Calculated properties

When TiV(BO3)2 (No. 148) is calculated with HSE06, the largest atomic moment is 2.28 μB, the magnetisation is 0.00 T and the lead of parallel spins over the best other order is -2 meV per magnetic atom.
We ran r2SCAN+U on Li3NiFe2O6 (No. 2) and found that its density is 4.46 g/cm³ and its energy above competing phases is 25 meV/atom.
We ran r2SCAN+rVV10 on LiSr2Mg2N3 (No. 166) and found that its net moment is 0.00 μB/atom.
When V4Cr2C3H3 (No. 12) is calculated with r2SCAN, the bulk modulus is 221 GPa.
When MgNiPb2 (Cmcm) is calculated with r2SCAN, the density is 9.30 g/cm³, the cohesive energy is 2.94 eV/atom and the states at Fermi level is 0.42 per eV per atom.
When Tl3BiSe3 (No. 160) is calculated with r2SCAN+rVV10, the net moment is 0.00 μB/atom.
We ran PBE on ThGeO4 (I41/amd) (no spin) and found that its volume is 14.7 Å³/atom. Experiment gives ThGeO4 (I41/amd) a volume of 14.24 Å³/atom (diffraction).
We ran r2SCAN+rVV10 on Cs4CaCdSe4 (No. 82) and found that its net moment is 0.00 μB/atom.
When CdZnMnTe3 (No. 44) is calculated with r2SCAN, the energy of formation is -0.56 eV/atom.
When SiAs2O5 (No. 82) is calculated with r2SCAN, the density is 1.71 g/cm³ and the energy above competing phases is 72 meV/atom.
When Li6Pr2BC (No. 12) is calculated with r2SCAN+rVV10 (remark: 4f moments left out), the net moment is 0.00 μB/atom.
When Cs2NaInH6 (No. 166) (gap: G0W0, wavelength: 589, thickness: 500) is calculated with G₀W₀@r2SCAN, the calculated band gap by G0W0 to which the spectrum is moved is 3.67 eV.
We ran r2SCANh on TlLuO2 (No. 166) and found that its net moment is 0.00 μB/atom.
When BaAuAl3 (No. 107) is calculated with PBE, the volume is 23.2 Å³/atom.
When VNiB2 (No. 62) is calculated with r2SCAN, the bulk modulus is 277 GPa.
When Li5Zn4Pb (No. 5) is calculated with r2SCAN, the volume is 15.6 Å³/atom.
We ran r2SCAN on Cs2ZrF6 (No. 164) and found that its energy of formation is -3.69 eV/atom.
We ran PBEsol, fully quasi-harmonic on U2Mo3Si4 (No. 14) and found that its mean linear thermal expansion at 300 K in the full quasi-harmonic approximation by PBEsol is 5.8 10⁻⁶/K.
We ran r2SCAN+rVV10 on VHSe2 (No. 194) (without spin polarization) and found that its volume is 15.1 Å³/atom.
We ran r2SCAN+rVV10 on Zr3Te2S4 (P3m1) and found that its density is 4.75 g/cm³, its energy above competing phases is 14 meV/atom, its cohesive energy is 5.45 eV/atom and its states at Fermi level is 0.12 per eV per atom.
We ran PBE on Heusler Co2TaGa and found that its volume is 13.2 Å³/atom. When it is measured, the volume is 12.99 Å³/atom (diffraction).
We ran PBE on SrTc2O8 (P-3m1) and found that its energy of formation is -1.88 eV/atom.
We ran r2SCAN on CsAu (P213) and found that its net moment is 0.00 μB/atom.
We ran r2SCAN on GdNi5 (No. 191) and found that its net moment is 0.87 μB/atom. Experimentally, it has a saturation moment per atom of 1.13 μB.